Computed values

r2SCAN meta-GGA gives A15 Nb$_{3}$Sn a volume of 18.7 Å^3/atom. In experiments on Nb3Sn (Pm-3n), the volume is 18.42 Å³/atom (diffraction).
HSE06 hybrid DFT gives Ti4Cr (space group I4/m) (+3% biaxial strain in the (001) plane) a volume of 16.8 Å^3/atom.